First-principles data

Crystal & Space group & Method & Atomic volume [Å3/atom] & lab value \\
\hline
PrLuSe3 & Cmcm & HSE06+D3 & 25 & volume 25.67 Å³/atom (193 K, diffraction) \\